[MVS] monoclinic C6Cl6 in P2_1/c (remark: doubtful): electron effective mass = 1.04 m_e
[SevenNet-l3i5 (machine-learned potential)] rhombohedral Mn2O3 in R-3: volume = 10.5 Å³ per atom; vs experiment: volume 9.87 Å³/atom (diffraction)
[SevenNet-0 (machine-learned potential)] rhombohedral MgTi3Fe4 in R-3m: Voigt–Reuss–Hill shear modulus = 33.95 GPa, Hill-averaged Young's modulus = 94.70 GPa, elastic tensor component C11 = 170.4 GPa, elastic tensor component C12 = 108.4 GPa, elastic tensor component C13 = 153.4 GPa, elastic tensor component C33 = 282.0 GPa
[r2SCAN meta-GGA] monoclinic BaO6 in C2/c, +1.2% [001]/[010] shear strain: mean NN distance = 1.519 Å, shortest bond length from Ba to its first coordination sphere = 2.758 Å, maximum distance from Ba to its first-shell neighbors = 2.957 Å